{"formula": "TiSn₃SSe₇", "sg": "P3m1", "xc": "rVV10", "E_form [eV/atom]": -0.49}
{"formula": "Zr₆C₂O", "sg": "P3̄1m", "xc": "r²SCAN+SOC", "cell volume per atom [Å³/atom]": 16.9}
{"formula": "PdNO₂Cl₆", "sg": "Cmmm", "case": "at 1.5 GPa", "xc": "r²SCAN+D3(BJ)", "unit-cell parameter a [Å]": 7.488, "unit-cell parameter b [Å]": 8.457, "unit-cell parameter c [Å]": 6.396, "density [g/cm³]": 2.994, "nearest-neighbor distance averaged over all atoms [Å]": 1.947, "average distance from the Cl site to its first coordination shell [Å]": 2.302}
{"formula": "Na₂ScO₆Br", "sg": "R3̄", "xc": "rVV10", "min. optical phonon freq. at Γ (imag. as negative) [cm⁻¹]": 95.03}
{"formula": "KCuS", "sg": "Cmcm", "xc": "HSE03", "remark": "without LO-TO splitting", "maximum zone-center phonon frequency (no LO-TO splitting) [cm⁻¹]": 408}
{"formula": "BaAg₂Sn₂", "sg": "I4/mmm", "case": "-1.5% isotropic strain within the (100) plane", "measured": "unstrained BaAg2Sn2 (I4/mmm): volume = 26.26 Å³/atom (diffraction)", "xc": "PBEsol", "cell volume per atom [Å³/atom]": 25.5}
{"formula": "Ni3C", "sg": "R-3c", "case": "+1% uniaxial strain along [11-20]", "xc": "LDA", "calculated energy gap [eV]": 0.00}
{"formula": "BaZrO₃", "sg": "Cmmm", "measured": "BaZrO3 (cubic perovskite, Pm-3m): smallest direct gap = 4.86 eV (UV-visible transmittance)", "xc": "HSE06", "calculated minimum direct band gap [eV]": 4.881}